In experiments on TeZn (P63mc), the band gap is 2.3 eV (nanostructure, micro-photoluminescence of single nanowires at room temperature). According to GW (G₀W₀@PBE), hexagonal TeZn [No. 186] has a calculated minimum direct energy gap of 1.950 eV. According to RPBE, TlAlPAs [P3m1] (remark: doubtful) has a stiffness matrix element C44 of 22.96 GPa, a Poisson's ratio (Voigt–Reuss–Hill average) of 0.284, an isotropic aggregate V_P of 4.023 km s⁻¹, a speed of sound (shear waves, polycrystal) of 2.208 km s⁻¹ and a θ_D from the mean sound velocity of 245.9 K.